Task: estimate the r2SCAN+rVV10 result for Zn2PI (space group I-42d, tetragonal).
Answer: shear elastic modulus 21 GPa and tensile modulus 56 GPa

Q: What does hybrid DFT (HSE06) give for AgCu2PSe4 (space group I-4)?
A: The calculated Eg (direct) is 0.94 eV.

Task: estimate the r2SCAN+rVV10 result for TlTaW2Se6 (space group P-62m).
Answer: E_form -0.68 eV atom⁻¹

Q: What does DFT (r2SCAN) give for RbGe3As3 (space group Pnma)?
A: The shear elastic modulus is 15 GPa and the tensile modulus is 36 GPa.

Task: estimate the DFT (r2SCAN) result for Gd2Po4O11 (space group C2/c, monoclinic) (remark: the magnetic order is undecided).
Answer: maximum local moment m_max 6.86 μB, magnetisation μ0M 0.00 T and lowest energy among non-FM spin configurations, referenced to FM -1 meV per magnetic atom

Q: What does r2SCAN+D4 give for mercury(II) metavanadate (space group Pbcn, orthorhombic)?
A: The cell volume per atom is 11.3 Å3/atom.
In experiments on HgV2O6 (Pbca), the volume is 11.69 Å³/atom (293 K, diffraction).

Task: estimate the DFT-PBEsol result for CaGa3AlThN6 (space group P1).
Answer: shear elastic modulus 57 GPa and tensile modulus 153 GPa

Task: estimate the DFT (r2SCAN) result for HgZn2Sb3 (space group Pbca, orthorhombic).
Answer: shear elastic modulus 28 GPa and tensile modulus 72 GPa

Task: estimate the hybrid DFT (HSE06) result for chalcopyrite CuBSe2 (space group I-42d, tetragonal).
Answer: calculated Eg (direct) 2.39 eV

Task: estimate the DFT (r2SCAN) result for the (01-15) surface of Li2Mg2SiTe (space group R-3m).
Answer: surface formation energy 0.58 J/m^2

Q: What does DFT (r2SCAN) give for NiBeSi (space group Pnma)?
A: The crystal density is 5.24 g/cm3, the formation energy with respect to competing phases is 114 meV/atom, the energy of cohesion is 4.66 eV atom⁻¹ and the DOS at EF is 0.24 per eV per atom.

Task: estimate the r2SCAN+D4 result for Li2Ag4Te3 (space group P-3m1, trigonal).
Answer: E_form -0.42 eV atom⁻¹

Q: What does DFT (r2SCAN) give for Lu2ScGa3O9 (space group P63cm, hexagonal)?
A: The magnetic moment per atom is 0.00 Bohr magnetons per atom.

Q: What does DFT (LDA) give for NbC8 (space group P6/mmm, hexagonal)?
A: The E_form is 0.28 eV atom⁻¹.

Q: What does r2SCAN+rVV10 give for magnesium diselenite (space group Pbcn, orthorhombic)?
A: The E_form is -1.46 eV atom⁻¹.

Task: estimate the r2SCAN+rVV10 result for Ba3Th3Cu6Sb8 (space group R3, rhombohedral).
Answer: cell volume per atom 24.8 Å3/atom

Q: What does DFT (r2SCAN) give for SmLu2Bi3 (space group P-3m1) (remark: 4f moments left out)?
A: The magnetic moment per atom is 0.00 Bohr magnetons per atom.

Q: What does r2SCAN+rVV10 give for ZrIn2 (space group I41/amd, tetragonal)?
A: The compression modulus is 95 GPa.

Q: What does DFT (r2SCAN) give for DyZnGa (space group Pnma) (remark: 4f moments left out)?
A: The maximum local moment m_max is 0.04 μB, the magnetisation μ0M is 0.02 T and the abs((N_↑ − N_↓)/(N_↑ + N_↓)) at EF is 10 %.

Task: estimate the r2SCAN+rVV10 result for the (121) surface of MgGa2SiAs4 (space group I-4).
Answer: surface formation energy 0.87 J/m^2

Task: estimate the hybrid DFT (HSE06) result for BiSbTe2Se (space group R3m, rhombohedral).
Answer: calculated VBM–CBM gap 0.79 eV

Q: What does the Bethe-Salpeter equation (on r2SCAN's bands) give for (BF3)(SeOF2)(CF4)2 (space group P1, triclinic) (gap: G0W0)?
A: The S1 exciton binding energy (BSE) is 4.940 eV, the first bright exciton energy above S1 is 2298 meV, the offset above S1 of the lowest singlet exciton that is not optically dark is 0.000 meV and the ΔEST is 811.4 meV.

Task: estimate the r2SCAN, for the best-conducting or the mean polarisation result for Ni3Pd5 (space group P4/mmm, tetragonal).
Answer: energy of the first plasmon for the polarisation of highest conductivity or averaged over polarisations 7.88 eV

Q: What does DFT (r2SCAN) give for Ti3Be2C4 (space group R-3m)?
A: The lowest principal resistivity ρ_min at room temperature (phonon scattering only) is 11.02 μΩ cm, the ratio of the largest to the smallest principal resistivity is 1.52, the ρph(77 K) from Ziman's formula with r2SCAN is 0.40 μΩ cm, the r2SCAN relative temperature coefficient of the electron-phonon resistivity, d(ln ρ)/dT, at room temperature is 0.564 % per K, the Drude relaxation time at room temperature (r2SCAN) is 25.7 fs and the unscreened plasma frequency ωp from the r²SCAN functional is 3.91 eV.